First-principles data

1. rhombohedral Bi₂TeSe₂ (R3m, No. 160), pH: 1: a Pourbaix diagram (r2SCAN+rVV10, with tabulated energies of ions and oxides) energy above the Pourbaix hull at pH = 1 and E = −0.7 V 0.58 eV per atom, fraction of non-O, non-H atoms dissolved or released as gas at pH 1 and −0.7 V 60 %, V(O-containing solid products)/V(parent) at pH 1, E = −0.7 V 0.00